{"formula": "2H-SiC", "sg": "P63mc, hexagonal", "case": "under uniaxial strain of +1.6% in the [1-100] direction", "xc": "PBEsol", "strain energy per atom [meV/atom]": 3.760, "uniaxial stress (tension positive) [GPa]": 7.477}
{"formula": "SrThI6", "sg": "R-3", "xc": "PET-MAD-S 1.6 (machine-learned potential)", "Voigt–Reuss–Hill shear modulus [GPa]": 6.20, "polycrystalline Young's modulus (Hill) [GPa]": 15.26, "elastic constant C11 [GPa]": 16.46, "elastic constant C12 [GPa]": 3.11, "elastic constant C13 [GPa]": 6.60, "elastic constant C33 [GPa]": 21.82}
{"formula": "Li2Ga2S3Se", "sg": "R3m", "xc": "BEEF-vdW", "electronic DOS in a window of about ±0.2 eV centered on the Fermi energy [states/eV per atom]": 0.713}
{"formula": "monoclinic SbAsTe2Se", "sg": "Cm, monoclinic", "xc": "rVV10", "ΔEf [eV atom⁻¹]": -0.1}
{"formula": "rhombohedral HgCd3Te4", "sg": "R3m, rhombohedral", "xc": "Stillinger-Weber (force field)", "atomic volume [Å3/atom]": 34}
{"formula": "hexagonal Co5Mo", "sg": "P-62m, hexagonal", "xc": "PET-OMat-S (machine-learned potential)", "atomic volume [Å3/atom]": 11}
{"formula": "chalcopyrite GaLiSe2", "xc": "PBEsol", "atomic volume [Å3/atom]": 23, "lab value": "GaLiSe2 (Pna21): volume 22.98 Å³/atom (diffraction)"}
{"formula": "trigonal FeNaO6Cl", "sg": "P312, trigonal", "xc": "PBEsol", "lowest zone-center optical phonon frequency (negative if imaginary) [cm⁻¹]": 146.4}
{"formula": "tetragonal ZrBa2S2Te2", "sg": "I4/mmm, tetragonal", "xc": "AM05", "remark": "doubtful: it includes the strain energy of another functional's geometry", "ΔEf [eV atom⁻¹]": -1.8}
{"formula": "rhombohedral Zr3HfCl8", "sg": "R3m, rhombohedral", "xc": "PET-OMat-S+D3(BJ) (machine-learned potential)", "atomic volume [Å3/atom]": 21}
{"formula": "tetragonal AlCu3S4", "sg": "I-42m, tetragonal", "xc": "r²SCAN+D3(BJ)-ATM+SOC", "calculated bandgap energy [eV]": 0.0}
{"formula": "cubic Cu4Si", "sg": "Im-3m, cubic", "xc": "PET-MAD-S 1.6 (machine-learned potential)", "Voigt–Reuss–Hill shear modulus [GPa]": 38.42, "polycrystalline Young's modulus (Hill) [GPa]": 102.8, "elastic constant C11 [GPa]": 132.6, "elastic constant C12 [GPa]": 92.12, "elastic constant C44 [GPa]": 58.97, "Hill-averaged Poisson ratio": 0.338}
{"formula": "chalcopyrite CdSiAs2", "case": "[110], [001] shear strain component = +3%", "xc": "B3LYP+SOC", "lowest zone-center optical phonon frequency (negative if imaginary) [cm⁻¹]": 56.15}
{"formula": "monoclinic AuMgCsSe2", "sg": "P2/c, monoclinic", "xc": "PBEsol", "remark": "doubtful: it relaxed to a cell whose proportions differ from the given one's by over 8%", "atomic volume [Å3/atom]": 29}
{"formula": "tetragonal In4Cu2Fe", "sg": "I4/mmm, tetragonal", "xc": "r²SCAN", "remark": "not the ground state", "electronic DOS in a window of about ±0.2 eV centered on the Fermi energy [states/eV per atom]": 0.315, "degree of spin polarisation around EF [%]": -11.82, "maximum site-projected spin moment [Bohr magnetons]": 2.266}
{"formula": "Ta2NbAsP2", "sg": "Amm2", "case": "-1% uniaxial strain along [001]", "xc": "PBEsol", "lowest zone-center optical phonon frequency (negative if imaginary) [cm⁻¹]": 135.2}
{"formula": "anticotunnite Li2O", "case": "under uniaxial strain of +0.8% in the [100] direction", "xc": "HSE06+BSE", "binding energy of the lowest zero-momentum exciton [eV]": 0.927, "energy of the first bright exciton [eV]": 6.615, "real part of the complex refractive index at 589 nm with excitonic effects": 1.796, "lab value": "unstrained Li2O (antifluorite (C1), Fm-3m): refractive index 1.644 (at 589 nm)"}
{"formula": "L12 CuAu3", "case": "biaxially strained by -2% in the (110) plane", "xc": "HSE06", "calculated bandgap energy [eV]": 0.0, "lab value": "unstrained CuAu3 (ordered L1_2, Pm-3m): band gap 0 eV (metallic, no gap)"}
{"formula": "trigonal Zr3Mo2Ti3C8", "sg": "P3m1, trigonal", "xc": "PBEsol", "bulk modulus [GPa]": 173}
{"formula": "orthorhombic VSc3O4Br4", "sg": "Fmm2, orthorhombic", "case": "at 1.5 GPa", "xc": "r²SCAN+D3(BJ)-ATM", "maximum site-projected spin moment [Bohr magnetons]": 1.635}
{"formula": "orthorhombic MoTiSi", "sg": "Ima2, orthorhombic", "xc": "TPSS", "electronic DOS in a window of about ±0.2 eV centered on the Fermi energy [states/eV per atom]": 0.685}
{"formula": "rhombohedral ZrTe2", "sg": "R-3m, rhombohedral", "xc": "r²SCAN+D3(BJ)-ATM+SOC", "electronic DOS in a window of about ±0.2 eV centered on the Fermi energy [states/eV per atom]": 0.236, "average vF [10⁵ m/s]": 4.367}
{"formula": "cubic Li9NSe3", "sg": "Pm-3m, cubic", "case": "with the lattice vectors of Li9NS3", "xc": "PBEsol", "remark": "doubtful; without LO-TO splitting", "highest phonon wavenumber at q = 0 (without LO–TO splitting) [cm⁻¹]": 597}
{"formula": "Lu2Si2O7", "sg": "C2/m", "case": "+3% biaxial strain in the (100) plane, other dimensions held", "xc": "r²SCAN", "strain energy per atom [meV/atom]": 22.81, "mean biaxial stress (tension positive) [GPa]": 9.241}